chromic fluoride (R$\bar{3}$c) / r2SCAN+rVV10 / bulk modulus B$_{0}$ 51 GPa [expt.: bulk modulus 29.2 GPa (high-pressure neutron powder diffraction)]
Ni$_{2}$Y$_{3}$Ge$_{3}$ (Cmcm) / r2SCAN / bulk modulus B$_{0}$ 102 GPa
CuNi$_{2}$Dy$_{2}$ (Immm) / r2SCAN / bulk modulus B$_{0}$ 102 GPa
Zn$_{8}$Cu$_{4}$Sc (I4/mmm) / r2SCAN / bulk modulus B$_{0}$ 114 GPa
ZrTa3C4 (Cmmm) / r2SCAN / bulk modulus B$_{0}$ 312 GPa
ZnSc2S4 (Fd-3m) / r2SCAN / bulk modulus B$_{0}$ 82 GPa
SrTlCl$_{3}$ (Pnma) / r2SCAN+rVV10 / bulk modulus B$_{0}$ 22 GPa
PmLiSb$_{2}$ (P4/nmm) / r2SCAN+rVV10 / bulk modulus B$_{0}$ 55 GPa
TaGa$_{16}$La$_{7}$O$_{36}$ (P1) / r2SCAN / bulk modulus B$_{0}$ 136 GPa
Sn$_{15}$CuFe$_{48}$ (Fmm2) / r2SCAN / bulk modulus B$_{0}$ 123 GPa
YLuO$_{3}$ (Pnma) / r2SCAN / bulk modulus B$_{0}$ 160 GPa
AlLa$_{2}$Te (Cmcm) / r2SCAN / bulk modulus B$_{0}$ 53 GPa
Al$_{5}$As$_{3}$Se$_{3}$ (Cm) / r2SCAN / bulk modulus B$_{0}$ 53 GPa
Zn$_{2}$NiBa (Cmcm) / r2SCAN / bulk modulus B$_{0}$ 50 GPa
Co2Be (I4/mmm) / r2SCAN / bulk modulus B$_{0}$ 192 GPa
Ga$_{4}$TeSe$_{3}$ (P6$_{3}$mc) / r2SCAN / bulk modulus B$_{0}$ 21 GPa
CaAl2O4 (P21/m) / r2SCAN / bulk modulus B$_{0}$ 169 GPa
Ba$_{6}$GeO$_{8}$ (Fm$\bar{3}$m) / r2SCAN / bulk modulus B$_{0}$ 82 GPa
CrNi$_{3}$Te$_{4}$ (P$\bar{4}$3m) / r2SCAN / bulk modulus B$_{0}$ 44 GPa
Co$_{3}$Fe$_{4}$P$_{6}$O$_{24}$ (P$\bar{1}$) / r2SCAN+U / bulk modulus B$_{0}$ 124 GPa
Pd$_{2}$MgSi (Cmcm) / r2SCAN / bulk modulus B$_{0}$ 120 GPa
Al$_{7}$Cu$_{24}$Si (Imm2) / r2SCAN / bulk modulus B$_{0}$ 154 GPa
SnLi$_{2}$ (Cmcm) / r2SCAN / bulk modulus B$_{0}$ 33 GPa
Bi$_{3}$Tb$_{4}$Te (I4/mmm) / r2SCAN+rVV10 / bulk modulus B$_{0}$ 64 GPa
Ru$_{2}$ThSi$_{2}$ (I4/mmm) / r2SCAN / bulk modulus B$_{0}$ 175 GPa
Sn$_{4}$Rh$_{4}$Sr$_{3}$ (I$\bar{4}$3m) / r2SCAN / bulk modulus B$_{0}$ 86 GPa
dihafnium silicide (I4/mcm) / LDA / bulk modulus B$_{0}$ 156 GPa
Hf3Se2 (I4/mmm) / r2SCAN+D4 / bulk modulus B$_{0}$ 61 GPa
tetragonal SnZnTl2Te4 (I-42m, tetragonal) / r2SCAN+rVV10 / bulk modulus B$_{0}$ 28 GPa
Zn$_{2}$MgS$_{3}$ (Fdd2) / r2SCAN+rVV10 / bulk modulus B$_{0}$ 74 GPa
Ga$_{2}$Sc (Cmmm) / r2SCAN+rVV10 / bulk modulus B$_{0}$ 85 GPa
Ti2TaO6 (P-31m) / r2SCAN / bulk modulus B$_{0}$ 242 GPa